According to GLLB-SC, a sheet of monoclinic ZrSn<sub>2</sub>S<sub>6</sub> (C2/m) (2 monolayers) has a hole conductivity effective mass (directional harmonic mean) of 0.470 m0.
According to GGA-PBEsol, cubic InSn<sub>3</sub> (Fm-3m) has a largest normal-mode wavenumber at the simulation cell's Brillouin-zone center of 90.07 cm-1.
According to GGA-PBEsol, the neutral point defect V<sub>Hf</sub> (site 1 of 2) in orthorhombic ordered Hf<sub>0.75</sub>Zr<sub>0.25</sub>O<sub>2</sub> (Pmm2) (supercell size: 24 atoms) has a M<sub>tot</sub> per cell of 4 μ_B and a maximum spin magnetic moment on a single atom of 0.913 μ_B.
At the HSE06@PBE level, the neutral point defect V<sub>Se</sub> (site 2 of 3) in a sheet of Mo<sub>3</sub>SSe<sub>3</sub>Te<sub>2</sub> (supercell size: 27 atoms) shows a calculated width of the largest electronic gap close to E<sub>F</sub> of 1.552 eV and a calculated highest occupied to lowest unoccupied eigenvalue gap of 1.552 eV.
At the GGA-PBEsol level, rutile (titanium dioxide) shows a unit-cell parameter a of 4.594 Å, a lattice parameter c of 2.943 Å, a ρ<sub>calc</sub> of 4.271 g cm⁻³, an average nearest-neighbor distance of 1.944 Å and a smallest interatomic separation of 1.944 Å. As measured, TiO2 (P42/mnm) has a = 4.59 Å (tP6) and a density of 4.25 g/cm³ (rutile).
At the WC level, the neutral point defect P<sub>As</sub> (site 6 of 6) in triclinic GaAl<sub>6</sub>PAs<sub>6</sub> (P1) (supercell size: 28 atoms) shows a calculated width of the largest electronic gap close to E<sub>F</sub> of 1.295 eV and a calculated highest occupied to lowest unoccupied eigenvalue gap of 1.295 eV.
According to SevenNet-l3i5 (machine-learned potential), the (001) surface of TiW2 (Fmmm) (13.3 Å film) has a surface energy per unit area of 2.95 J m-2.
According to HSE06@PBE, trigonal ordered Mg<sub>0.5</sub>Zn<sub>0.5</sub>O(11-20) surface (P3m1) (thickness t = 9.8 Å) has a calculated lowest direct bandgap of 3.861 eV. In experiments on Mg0.5Zn0.5O (alloy, P63mc), the band gap is 4.5 eV (film).